Within DFT-PBE, MgZnO2 [R3m] (at 4 GPa) is found to have a cell volume per atom of 12 Å³ per atom.
Within GFN1-xTB (tight binding), Mo3ReS8 [Pm] (-0.8% biaxial strain in the (001) plane) (remark: doubtful: it relaxed to a cell whose proportions differ from the given one's by over 8%) is found to have a cell volume per atom of 17 Å³ per atom.
Within DFT-PBEsol, HfZr2N3 [P-3m1] is found to have a cell volume per atom of 12 Å³ per atom.
Fe₂CuPt₃Ni₂ [Pmmm] was studied in PET-OMat-S (machine-learned potential) (remark: not the ground state), where its cell volume per atom equals 13 Å³ per atom.
Within MACE-MPA-0 (machine-learned potential), W3AlC2 [P63/mmc] (+2.25% biaxial strain in the (0001) plane) is found to have a cell volume per atom of 13 Å³ per atom.
Measurements on Rh (Fm-3m) find a volume of 13.75 Å³/atom (diffraction). rhodium was studied in CHGNet 0.3.0 (machine-learned potential), where its cell volume per atom equals 14 Å³ per atom.
Within SCAN, TiMoRe₂ [Fm3̄m] (-3% biaxial strain in the (110) plane) is found to have a cell volume per atom of 14 Å³ per atom.
Cr₂MnP₃ [P3̄m1] was studied in DFT-PBEsol, where its cell volume per atom equals 12 Å³ per atom.